First-principles data

GaAlAs2 in P3m1, +1.2% biaxial strain in the (0001) plane by GW (G0W0 from PBEsol) -> calculated min. direct gap 1.508 eV
In₂GaAlO₆ in R3, rhombohedral, [11̄00]–[0001] shear strain: +0.75% by DFT-PBE -> calculated min. direct gap 1.976 eV
HfZr₃O₈ in P4̄m2, tetragonal by HSE06@PBE -> calculated min. direct gap 6.162 eV
Li₂N₂S₃O₃ in C2, monoclinic, ε_[100] = +1%, uniaxial by r2SCAN0+D4 -> calculated min. direct gap 2.735 eV
orthorhombic tridymite (silicon dioxide) in C222₁, orthorhombic, under biaxial strain of +2% in the (100) plane by RPBE -> calculated min. direct gap 6.048 eV; vs measured: unstrained SiO2 (P42/mnm): optical gap 8.75 eV (single crystal, 290 K, optical absorption threshold)
InGaP₂ in R3m, rhombohedral, same cell size and shape as InGaAs₂ by DFT-HSE06 -> calculated min. direct gap 0.641 eV; vs measured: unstrained Ga0.5In0.5P (CuPt-ordered, R3m): band gap 1.85 eV (298 K, ordered alloy, smallest gap observed)
KLaPdO₃ in C2/m, monoclinic, under biaxial strain of -1.6% in the (010) plane by optB88-vdW -> calculated min. direct gap 0.699 eV
LaYAl2O6 in I-42m, at 1.5 GPa by HSE06+D3(BJ)-ATM -> calculated min. direct gap 5.160 eV
PZT 50/50 in I4mm, tetragonal by DFT-HSE06 -> calculated min. direct gap 3.983 eV
Ti₂N₂O in Cmc2₁, orthorhombic, biaxially strained by +1.5% in the (010) plane, cell otherwise fixed by DFT-PBEsol -> calculated min. direct gap 2.066 eV
ScCu₂InO₄ in P3̄m1, trigonal, ε_[11̄00] = +1%, uniaxial by DFT-HSE06 -> calculated min. direct gap 2.851 eV
tetragonal zirconium dioxide, under biaxial strain of +1.2% in the (001) plane by GW (G0W0 from PBE) -> calculated min. direct gap 5.385 eV; vs measured: ZrO2 (tetragonal, P42/nmc): smallest direct gap 5.87 eV (film, nanostructure, 5 nm layers in Al2O3 nanolaminate, Al2O3 absorption subtracted, optical transmission and reflection)